SiP (space group R-3m, no. 166)
functional: r2SCAN+D3(BJ)
unit-cell parameter a: 3.516 Å
unit-cell parameter c: 22.62 Å
mass density: 2.430 g/cm^3
average nearest-neighbor distance ⟨dNN⟩: 2.255 Å
measured: SiP (Cmc21): density 2.4 g/cm³ (powder)

white tin (Sn)
functional: HSE06
atomic volume: 27.3 Å³/atom
measured: volume 27.06 Å³/atom (298 K, diffraction)

Ca3SSe2 (space group P-3m1), at 0.5 GPa
functional: HSE06
calculated smallest valence-to-conduction band gap at the same k-point: 3.990 eV

Pt3Al (space group Pm-3m), +1.6% biaxial strain in the (110) plane
functional: r2SCAN
mass density: 16.95 g/cm^3
average nearest-neighbor distance ⟨dNN⟩: 2.716 Å
shortest Al–X distance (X in the first shell): 2.716 Å
maximum first-shell Al–neighbour separation r_max: 2.794 Å
(110) out-of-plane strain: -1.232 %
measured: unstrained Pt3Al (phase not stated): density 17.453 g/cm³ (X-ray)

ZrSSe (space group P6_3mc, no. 186)
functional: r2SCAN+D3(BJ)
mass density: 4.583 g/cm^3
average nearest-neighbor distance ⟨dNN⟩: 2.604 Å
unit-cell parameter a: 3.729 Å
unit-cell parameter c: 12.17 Å
average nearest-neighbor distance at the 6-coordinate Zr site: 2.626 Å

SnCdS2 (space group P-3m1, no. 164)
functional: rSCAN
electron band mass: 0.28 m₀

BaZn2As2 (space group P4/mmm, no. 123)
functional: r2SCAN
remark: doubtful
density of states N(E) averaged over approximately EF ± 0.2 eV: 0.245 states/eV per atom

SiGeN2O (space group P1)
functional: PBEsol
frequency of the lowest Γ-point optical mode (negative values denote imaginary frequencies): 142.0 1/cm

W3Ni2 (space group C2/m)
functional: PBEsol
frequency of the lowest Γ-point optical mode (negative values denote imaginary frequencies): 97.44 1/cm

Al3BN2P2 (space group P-4m2, no. 115), +0.8% isotropic strain within the (001) plane
functional: GW (G₀W₀@PBE)
calculated band-gap energy: 1.33 eV

Pt3Sn2Pb (space group R32, no. 155)
functional: MACE-MPA-0 (machine-learned potential)
G_Hill: 33.92 GPa
Hill Young's modulus EH: 92.20 GPa
maximum zone-centre phonon frequency ω_max of the modelled cell: 165.4 1/cm
formation energy referenced to the P63/mmc phases of PtSn and PtPb: 0.919 meV per atom
νH: 0.359
longitudinal sound velocity vl (polycrystalline): 3.415 km/s

Cd2Mg3S2Te3 (space group R3m, no. 160)
functional: PBE0
calculated smallest valence-to-conduction band gap at the same k-point: 2.161 eV

Ti2Cr (space group Cmcm, no. 63), P = 4 GPa
functional: PET-OMAD-S (machine-learned potential)
frequency of the lowest Γ-point optical mode (negative values denote imaginary frequencies): 127.3 1/cm

Pb6ZnSe7 (space group I4/mmm, no. 139)
functional: optB88-vdW
calculated band-gap energy: 0.67 eV

ScInAl2N4 (space group P2/m), +2% biaxial strain in the (001) plane
functional: HSE06
calculated smallest valence-to-conduction band gap at the same k-point: 3.110 eV

K2NaNbSe4 (space group I-42m, no. 121)
functional: SevenNet-0 (machine-learned potential)
elastic stiffness constant C44: 0.36 GPa
νH: 0.397

Ca2PtH4 (space group I4/mmm, no. 139)
functional: PBEsol
atomic volume: 11.7 Å³/atom

BaAgInGa2 (space group Imm2, no. 44)
functional: HSE06
density of states N(E) averaged over approximately EF ± 0.2 eV: 0.348 states/eV per atom

ScGaAl2N4 (space group P2/m, no. 10)
functional: r2SCAN
hole effective mass (harmonic mean over directions): 0.544 m₀
G_Hill: 174.8 GPa
Hill Young's modulus EH: 424.4 GPa
νH: 0.214
longitudinal sound velocity vl (polycrystalline): 9.814 km/s

Mg5SSe3Te (space group R3m)
functional: r2SCAN
frequency of the lowest Γ-point optical mode (negative values denote imaginary frequencies): 32.20 1/cm

YScSn (space group P4/nmm, no. 129)
functional: HSE06
density of states N(E) averaged over approximately EF ± 0.2 eV: 0.488 states/eV per atom
G_Hill: 48.11 GPa
Hill Young's modulus EH: 117.2 GPa
elastic stiffness constant C11: 114.8 GPa
elastic stiffness constant C12: 54.02 GPa
elastic stiffness constant C13: 31.18 GPa

Ba2MgCd3Ge4 (space group C222, no. 21), -1% isotropic strain within the (001) plane
functional: r2SCAN
atomic volume: 24.6 Å³/atom

Ba4Mg2Sb3As (space group Cm, no. 8)
functional: LAK
hole effective mass (harmonic mean over directions): 0.438 m₀

MgNiO2 (space group Pmmm, no. 47), uniaxially strained by -4.5% along [001]
functional: PBEsol+DMFT
highest long-lived on-site d-electron moment in the paramagnetic (PM) phase: 1.870 Bohr magnetons
max. d-shell μ_inst: 1.903 Bohr magnetons

VH4O2BrCl (space group Cm, no. 8)
functional: PBEsol+SOC
remark: not the ground state
hole effective mass (harmonic mean over directions): 3.378 m₀
maximum atom-resolved spin moment: 2.607 Bohr magnetons
largest orbital moment magnitude on any atom: 0.024 Bohr magnetons

D022 TiAl3 (space group I4/mmm)
functional: vdW-DF
density of states N(E) averaged over approximately EF ± 0.2 eV: 0.446 states/eV per atom
Fermi-surface average of vF: 4.546 10⁵ m/s

TaAgNiCu (space group I-4m2)
functional: r2SCAN-L
atomic volume: 14.4 Å³/atom

Cd8Al (space group I4/mmm, no. 139)
functional: HSE03
calculated band-gap energy: 0.00 eV

BeCd2STe2 (space group I-4m2, no. 119)
functional: LDA
remark: without LO-TO splitting
highest phonon wavenumber at q = 0 (without LO–TO splitting): 468 1/cm

Mo2WAl9 (space group Fmmm, no. 69)
functional: PBEsol
density of states N(E) averaged over approximately EF ± 0.4 eV: 0.442 states/eV per atom

MgMn2O3 (space group Immm, no. 71), constrained to the MgCu2O3 lattice
functional: TM
calculated band-gap energy: 0.00 eV

Nb3B4 (space group Immm, no. 71)
functional: PBEsol
atomic volume: 10.3 Å³/atom
measured: volume 10.97 Å³/atom (diffraction)